K-Sr-Bi compound KSrBi (P4/nmm, no. 129) by r²SCAN+rVV10 => minimum optical phonon frequency at q = 0 33 cm⁻¹, max. Gamma-point phonon frequency (incl. LO/TO splitting) 136 cm⁻¹, mean infrared-active phonon frequency 36 cm⁻¹
johachidolite (CaAlB3O7) by r²SCAN => net spin moment 0.00 μB per atom
tungsten ruthenium boride (WRu2B5) (P-3m1, no. 164) by time-dependent LDA => main EELS peak energy (TDDFT) 27.1 eV
CdI2-type GeI2 (P-3m1) by HSE => computed energy band gap 2.59 eV [measured: band gap = 2.59 eV (optical measurement)]
cesium lutetium fluoride (CsLuF4) (P4/nmm, no. 129) by r²SCAN, of the electrons alone, at long wavelengths => refraction index 1.473, optical birefringence 0.011
rubidium mercury selenide (Rb2Hg3Se4) (C222, no. 21) by r²SCAN+rVV10 => ΔEf -0.63 eV per atom
ScPd4PtH4 (Cmmm) by GGA-PBEsol => ΔEf -0.47 eV per atom
Rb5Bi4 (C2/m) by r²SCAN+rVV10, from the optical spectrum => Drude plasma frequency 1.07 eV
Sm2LuV3O12 (I41/a) by r²SCAN => optical permittivity ε_opt 4.65, wavenumber of the softest optical phonon 57 cm⁻¹, max. Gamma-point phonon frequency (incl. LO/TO splitting) 918 cm⁻¹, spectral width with ε′ < 0 between 770 and 1250 cm⁻¹ 106 cm⁻¹
EuS2 (P21/c) by r²SCAN => net spin moment 2.07 μB per atom
La2O2S (P63/mmc), temperature: 300 by Boltzmann equation in PET-MAD, on a structure that the potential relaxed and DFT didn't => wave-like tunneling fraction of κL at 300 K from the Boltzmann transport equation with a machine learning potential 1 %, four-phonon scattering fraction for heat-carrying phonons at 300 K (BTE, MLIP) 4 %, κ-weighted median phonon MFP (MLIP, BTE, 300 K) 46.4 nm
cubic trilithium bismuthide by HSE => computed min. direct gap 1.66 eV, density 5.16 g cm⁻³, decomposition energy ΔEd (compound minus competing phases) -74 meV/atom [measured: density = 5.03 g/cm³ (cubic, X-ray)]